DFT results

## Ti2Mo (I4/mmm)
r²SCAN results
cell volume per atom: 16.4 Å³/atom

## AlTiSr<sub>2</sub>O<sub>6</sub> (Fm-3m, No. 225)
LDA results
cell volume per atom: 11.0 Å³/atom

## IrRh3 (Cmmm)
GGA-PBEsol results
cell volume per atom: 13.6 Å³/atom

## ZnAu<sub>2</sub>AgBa (I-4m2, No. 119)
HSE results
cell volume per atom: 24.2 Å³/atom

## MgC<sub>2</sub> (P4<sub>2</sub>/mnm, No. 136), +1% equibiaxial strain in (001)
r²SCAN results
cell volume per atom: 12.9 Å³/atom

## Ba3SrTaNbO9 (P3m1)
r2SCAN+D3(BJ)-ATM results
cell volume per atom: 15.5 Å³/atom

## InZnTlI<sub>2</sub>Br<sub>4</sub> (C2, No. 5)
r²SCAN results
cell volume per atom: 35.5 Å³/atom

## Zn<sub>3</sub>HgSe<sub>3</sub>Te (Pmm2, No. 25)
Stillinger-Weber (force field) results
cell volume per atom: 25.5 Å³/atom

## InCrHf<sub>2</sub> (Cmmm, No. 65)
HSEsol results
cell volume per atom: 18.6 Å³/atom

## RbScO2 (P63/mmc), at 3 GPa
MS-B86bl results
cell volume per atom: 14.8 Å³/atom
expt.: RbScO2 (P63/mmc) at ambient pressure: volume 14.63 Å³/atom (diffraction)

## IrRuBaGe<sub>2</sub> (I-4m2, No. 119)
revTPSS results
cell volume per atom: 20.3 Å³/atom

## In<sub>2</sub>TlRbCl<sub>4</sub> (P2/m, No. 10)
SevenNet-0 (machine-learned potential) results
cell volume per atom: 34.3 Å³/atom